{"compound": "Cr3Mn3In2", "space_group": "Amm2, no. 38", "method": "r2SCAN", "net spin moment [μB per atom]": 0.94}
{"compound": "ThSi", "space_group": "Cmcm", "experiment": "ThSi (Pnma): volume = 24.08 Å³/atom (diffraction)", "method": "the RPA on the volume (on r2SCAN's orbitals)", "RPA equilibrium volume [Å3/atom]": 24.18}
{"compound": "Au4ZrO4", "space_group": "C2, no. 5", "method": "r2SCAN", "heat of formation [eV atom⁻¹]": -1.20}
{"compound": "AlGeBi", "space_group": "R-3m, no. 166", "method": "r2SCAN+rVV10", "heat of formation [eV atom⁻¹]": 0.19}